First-principles data

Calculations on scheelite HfGeO₄ (+1.2% biaxial strain in the (001) plane) with DFT-PBEsol yield a volume of 10.4 Å^3/atom. Measurements on unstrained HfGeO4 (I41/a) find a volume of 10.34 Å³/atom (diffraction). With r²SCAN+D3(BJ), we obtain for InTe in R3m a volume of 36.0 Å^3/atom. Experimentally, InTe (Fm-3m) has a volume of 29.22 Å³/atom (diffraction). Calculations on Lu₂Y₂GaN₅ in R3̄m, No. 166 with r²SCAN+D3(BJ) (remark: without LO-TO splitting) yield a highest optical phonon frequency at Γ of 611 cm⁻¹. With PET-MAD-S 1.6 (machine-learned potential), we obtain for Sc₂PdAl₆ in P3̄m1, No. 164 a shear modulus (VRH average) of 43.56 GPa, an aggregate Young's modulus Y (VRH) of 111.9 GPa, a C11 of 159.4 GPa, a C12 of 38.49 GPa, a C13 of 61.70 GPa and a C33 of 137.5 GPa. Calculations on MgAg₃ in I4/mmm, No. 139 with EAM (force field) yield a volume of 18.2 Å^3/atom. When MgAg3 (Pm-3m) is measured, the volume is 17.34 Å³/atom (diffraction). Calculations on HfTaTi₂N₂ in Pm, No. 6 with optB88-vdW yield a calculated bandgap energy of 0.00 eV. With DFT (r2SCAN), we obtain for SrCa₂Sb₂ in P3̄m1, No. 164 a direction-averaged hole mass m_h (harmonic mean) of 0.506 m₀. Calculations on Pd₃CuAg₂ in P3̄m1, No. 164 with HISS yield a mean density of states in a window of roughly ±0.4 eV centred on E_F of 0.204 states/eV per atom, an ω_max(Γ) of the simulation cell of 198.9 cm⁻¹ and an E_mix (ref. PdCu and PdAg, both Pm3̄m) of 35.38 meV/atom. With DFT-PBEsol, we obtain for ZrMoSiGe in Pmm2, No. 25 a mean density of states in a window of roughly ±0.2 eV centred on E_F of 0.569 states/eV per atom, a shear modulus (VRH average) of 69.21 GPa, an aggregate Young's modulus Y (VRH) of 180.3 GPa, a Voigt-Reuss-Hill Poisson ratio ν_VRH of 0.303, a polycrystalline P-wave velocity of 5.835 km s⁻¹ and a transverse acoustic velocity v_T in polycrystalline form of 3.103 km s⁻¹. With OFR2, we obtain for ZrMoSi in P6̄2m, No. 189 a mean density of states in a window of roughly ±0.2 eV centred on E_F of 1.101 states/eV per atom. Calculations on M-YTaO₄ in C2/c, No. 15 (at 3 GPa) with MACE-MPA-0 (machine-learned potential) yield a volume of 12.4 Å^3/atom. As measured, YTaO4 (P2/c) at ambient pressure has a volume of 12.25 Å³/atom (diffraction). With hybrid DFT (HSE06), we obtain for BaBrI in P4/nmm, No. 129 a calculated bandgap energy of 4.51 eV. Experiment gives BaBrI (Pnma) a band gap of 5.58 eV (measured exciton peak). Calculations on Y₂ZnIn in P4/mmm, No. 123 (-1.2% uniaxial strain along [001]) with HISS yield a lowest zone-centre optic mode frequency (negative when imaginary) of 108.1 cm⁻¹. Calculations on CaAgPtGe₂ in I4̄m2, No. 119 with PET-OMAD-S (machine-learned potential) yield an E_f of -0.53 eV/atom. Calculations on ordered Ca₀.₂₅Sr₀.₇₅S in P4/mmm, No. 123 (+1.5% biaxial strain in the (100) plane) with r²SCAN+D3(BJ)-ATM yield a ΔE vs. the undeformed cell of 4.126 meV/atom and an average in-plane normal stress (+ tensile, − compressive) of 1.649 GPa. Calculations on Ag₂SiSe₃ in Cmc2₁, No. 36 with r²SCAN+D4 yield a CBM effective mass of 0.15 m₀.